1. Nb2WVO8 (space group #35): DFT-PBE (remark: not the ground state) magnetization M 0.20 μB per atom
2. Li2FeCuO4 (space group #119): DFT-PBEsol cell parameter a 4.030 Å, c-axis lattice parameter 8.284 Å, calculated density 4.870 g/cm^3, mean nearest-neighbour (NN) spacing 1.945 Å, minimum first-shell distance around Fe 1.837 Å, longest center-to-vertex distance in the Fe coordination polyhedron 2.016 Å
3. Mn2P2S3Se3 (space group #146), biaxially strained by +1% in the (0001) plane: r2SCAN+rVV10 maximum atom-resolved spin moment 4.390 Bohr magnetons, strain energy per atom 1.739 meV/atom, average in-plane stress (σxx + σyy)/2 (tensile > 0) 1.267 GPa [measured: unstrained MnPS1.5Se1.5 (alloy, layered rhombohedral, MnPSe3 type, R-3): ordered moment 4.37 μB (for Mn, 15 K, neutron magnetic PDF)]
4. Fe2AsCl, 2D sheet, uniaxial Δa/a0 = +0.8%, with a the shortest lattice vector: DFT-PBEsol density of electronic states g(E) within roughly 0.2 eV on either side of the Fermi level 0.469 states/eV per atom, DOS spin polarization near EF 38.76 %, maximum atom-resolved spin moment 2.338 Bohr magnetons, strain energy per atom -0.120 meV/atom, σ2D (uniaxial, tensile positive) -0.133 N/m